First-principles data

Crystal	Space group	Case	Functional	Remark	Result	experimental value
CoAuNi	I4mm	-	r2SCAN	-	theoretical density 13.28 g/cm3; average distance from each atom to its closest neighbor 2.504 Å; a-axis length 2.719 Å; unit-cell edge length c 10.64 Å; mean distance between the cobalt site and the 12 closest atoms 2.619 Å	-
Fe₄Sn₃	I4/mmm	-	r2SCAN	-	theoretical density 7.789 g/cm3; average distance from each atom to its closest neighbor 2.636 Å; a-axis length 3.153 Å; unit-cell edge length c 24.86 Å; mean distance between the tin site and the 14 closest atoms 3.210 Å	-
TaCo2Al	Fm-3m	-2.25% uniaxial strain along [110]	r2SCAN	-	theoretical density 10.53 g/cm3; average distance from each atom to its closest neighbor 2.533 Å; shortest Co–neighbor distance in the first coordination shell 2.531 Å; longest Co–X distance (X = first-shell neighbor) 2.580 Å; mean strain normal to the load axis 0.616 %	-
Sc2VZn	P4/mmm	-	r2SCAN	not the ground state; doubtful	theoretical density 4.660 g/cm3; average distance from each atom to its closest neighbor 2.911 Å; a-axis length 3.077 Å; unit-cell edge length c 7.760 Å; mean distance between the vanadium site and the 12 closest atoms 2.975 Å	-
Sn3S	R-3c	-	r2SCAN	-	theoretical density 6.174 g/cm3; average distance from each atom to its closest neighbor 2.850 Å; a-axis length 6.945 Å; unit-cell edge length c 15.00 Å; mean distance between the tin site and the 2 closest atoms 2.850 Å	-
half-Heusler TiPtSn	F-43m	-	r2SCAN	-	theoretical density 10.12 g/cm3; average distance from each atom to its closest neighbor 2.682 Å; a-axis length 6.193 Å; mean distance between the tin site and the 4 closest atoms 2.682 Å	a = 6.16 Å (diffraction)
NbV₂Fe₃Ir₃Ni₃	P-1	-	r2SCAN	doubtful	theoretical density 12.07 g/cm3; average distance from each atom to its closest neighbor 2.584 Å; a-axis length 5.235 Å; lattice constant b 5.256 Å; unit-cell edge length c 6.427 Å; average distance d_avg from V to the 12 nearest atoms 2.615 Å	-
Ru₂NiPtO₈	Immm	-	PBEsol	-	theoretical density 7.957 g/cm3; average distance from each atom to its closest neighbor 1.922 Å; a-axis length 6.160 Å; lattice constant b 6.248 Å; unit-cell edge length c 6.332 Å; mean distance between the nickel site and the 6 closest atoms 1.955 Å	-
Hf3TaIn8	I4/mmm	-	r2SCAN	-	theoretical density 9.914 g/cm3; average distance from each atom to its closest neighbor 2.932 Å; a-axis length 6.120 Å; unit-cell edge length c 14.62 Å; average distance d_avg from Hf to the 12 nearest atoms 3.090 Å; average distance d_avg from Ta to the 12 nearest atoms 3.081 Å	-
Ga5AlN2Sb4	P3m1	-	r2SCAN	-	theoretical density 5.380 g/cm3; average distance from each atom to its closest neighbor 2.325 Å; a-axis length 4.015 Å; unit-cell edge length c 19.69 Å; mean distance between the nitrogen site and the 4 closest atoms 2.250 Å	-
CsAgC₂	P4/mmm	-	HSE06	-	theoretical density 3.528 g/cm3; average distance from each atom to its closest neighbor 1.998 Å; a-axis length 4.843 Å; unit-cell edge length c 5.314 Å; mean distance between the silver site and the 2 closest atoms 2.038 Å	-
HfS	P63mc	-	r2SCAN	-	theoretical density 8.406 g/cm3; average distance from each atom to its closest neighbor 2.467 Å; a-axis length 3.447 Å; unit-cell edge length c 8.083 Å; minimum distance from Hf to any other atom 2.467 Å	-
Sc6AgAuIn4	I4/mmm	-	r2SCAN	-	theoretical density 6.663 g/cm3; average distance from each atom to its closest neighbor 3.014 Å; mean distance between the silver site and the 8 closest atoms 2.929 Å	-
Mg₂Ru₂O₈ClF	Cm	-	r2SCAN	-	theoretical density 3.142 g/cm3; average distance from each atom to its closest neighbor 1.808 Å; lattice constant b 6.940 Å; unit-cell edge length c 8.499 Å; average distance d_avg from F to the 2 nearest atoms 1.904 Å; average distance d_avg from Cl to the 2 nearest atoms 2.422 Å	-
W₃Te	Pm-3n	-	r2SCAN	-	theoretical density 16.67 g/cm3; average distance from each atom to its closest neighbor 2.642 Å; a-axis length 5.133 Å; mean distance between the tungsten site and the 14 closest atoms 2.983 Å	-
SiGe₅	P-4m2	-	r2SCAN	-	theoretical density 4.854 g/cm3; average distance from each atom to its closest neighbor 2.434 Å; a-axis length 3.983 Å; unit-cell edge length c 16.87 Å; mean distance between the silicon site and the 4 closest atoms 2.416 Å	-
Au₂InPdSb₂	R3m	-	PBEsol	-	theoretical density 10.52 g/cm3; average distance from each atom to its closest neighbor 2.734 Å; a-axis length 4.611 Å; unit-cell edge length c 22.08 Å; mean distance between the palladium site and the 4 closest atoms 2.849 Å	-
Mg₂LaBiO₆	R-3	-	HSE06	-	theoretical density 6.009 g/cm3; average distance from each atom to its closest neighbor 2.080 Å; a-axis length 5.625 Å; unit-cell edge length c 14.90 Å; mean distance between the magnesium site and the 6 closest atoms 2.175 Å	-
PbGe3	R3m	-	r2SCAN	-	theoretical density 6.471 g/cm3; average distance from each atom to its closest neighbor 2.554 Å; a-axis length 4.238 Å; unit-cell edge length c 42.08 Å; mean distance between the lead site and the 4 closest atoms 2.683 Å	-
AgPt	P4/nmm	-	r2SCAN	-	theoretical density 15.60 g/cm3; average distance from each atom to its closest neighbor 2.793 Å; a-axis length 2.794 Å; unit-cell edge length c 8.261 Å; mean distance between the silver site and the 12 closest atoms 2.858 Å	-
Al₂S₂Se	Cc	-	r2SCAN	-	theoretical density 2.810 g/cm3; lattice constant b 6.658 Å; unit-cell edge length c 7.192 Å; angle β between the conventional lattice vectors a and c 121.5 degrees	-
La₂Y₂PSbBi₂	P2/m	-	r2SCAN	-	theoretical density 6.753 g/cm3; average distance from each atom to its closest neighbor 3.105 Å; a-axis length 7.763 Å; lattice constant b 4.437 Å; unit-cell edge length c 7.783 Å; angle β between the conventional lattice vectors a and c 109.7 degrees	-
Al₂In₂N₂PAs	P1	-	r2SCAN	-	theoretical density 4.944 g/cm3; average distance from each atom to its closest neighbor 2.112 Å; a-axis length 5.267 Å; lattice constant b 5.273 Å; unit-cell edge length c 6.109 Å; average distance d_avg from In to the 2 nearest atoms 2.233 Å	-
Mg6PdIn2	P-62m	-	r2SCAN	-	theoretical density 4.205 g/cm3; average distance from each atom to its closest neighbor 2.843 Å; a-axis length 8.039 Å; unit-cell edge length c 3.400 Å; mean distance between the palladium site and the 11 closest atoms 2.880 Å	-